Within TPSS, MgAlSe2I (P2/m, monoclinic) is found to have an energy of formation of -0.8 eV/atom.

Mn2NCl (R-3m, rhombohedral) was studied in DFT (PBE) (remark: not the ground state), where its volume equals 13 Å³/atom.

Within DFT (LDA), hexagonal Co2Ge (P63/mmc, hexagonal) is found to have a density of states within about 0.2 eV of the Fermi level of 1.077 states/eV per atom.

Within DFT (PBE), Ir2PtNiAl4 (Pm, monoclinic) is found to have a mean distance from the Al site to its 8 nearest neighbours of 2.619 Å.

Within DFT (PBE), In2WO6 (P42/mnm, tetragonal) (+1% biaxial strain in the (001) plane) is found to have a strain normal to the (001) plane of -0.650 %.

Sc2MgCdAl2O8 (Pm) was studied in HSE03, where its calculated smallest direct gap equals 4.508 eV.

Within DFT (PBEsol), NbTi3O8 (Cm, monoclinic) is found to have a density of 4.122 g/cm³, a mean distance to the nearest neighbour of 1.872 Å, a lattice constant a of 12.15 Å, a lattice constant b of 3.817 Å, a lattice constant c of 6.604 Å and a β of the conventional cell of 106.5 °.

Within PET-OMAD-S (machine-learned potential), TaNbAsP (Imm2, orthorhombic) (+2.4% biaxial strain in the (001) plane) is found to have a volume of 17 Å³/atom.

Within DFT (PBE), MgVPCl (P4/mmm, tetragonal) (-1.5% biaxial strain in the (001) plane) is found to have a lattice constant a of 3.669 Å, a lattice constant c of 5.135 Å, a density of 3.403 g/cm³, a mean distance to the nearest neighbour of 2.567 Å, a shortest distance from Cl to its first shell of neighbours of 2.567 Å and a longest distance from Cl to its first shell of neighbours of 2.595 Å.

MgO (Fm-3m) (+1% uniaxial strain along [111]) was studied in PET-MAD-S 1.6 (machine-learned potential), where its energy relative to the unstrained cell equals 1.071 meV/atom and its uniaxial stress, positive in tension equals 3.624 GPa.

Ga2TeSe (R3m, rhombohedral) was studied in PBEsol+D3(BJ), where its volume equals 26 Å³/atom.

Sn2SSe (Pmn21, orthorhombic) was studied in rev-vdW-DF2, where its volume equals 26 Å³/atom.

Within DFT (LDA), Li2Mg (Fd-3m, cubic) is found to have a density of 1.135 g/cm³, a mean distance to the nearest neighbour of 2.858 Å, a lattice constant a of 7.645 Å and a mean distance from the Mg site to its 16 nearest neighbours of 3.205 Å.

γ-CuBr was studied in DFT (PBEsol), where its calculated smallest direct gap equals 0.440 eV. Experimentally, it has a band gap of 2.94 eV (cubic, 293 K).

Within HSE06@PBE, α-MgCl2 (R-3m) (at 1 GPa) is found to have a calculated band gap of 7.0 eV. When MgCl2 (R-3m) at ambient pressure is measured, the band gap is 7.5 eV (estimated from Cl K X-ray emission and absorption spectra).

Within TPSS, Ti2Nb3C2N3 (R3m) (at 6 GPa) is found to have a density of states within about 0.2 eV of the Fermi level of 0.371 states/eV per atom.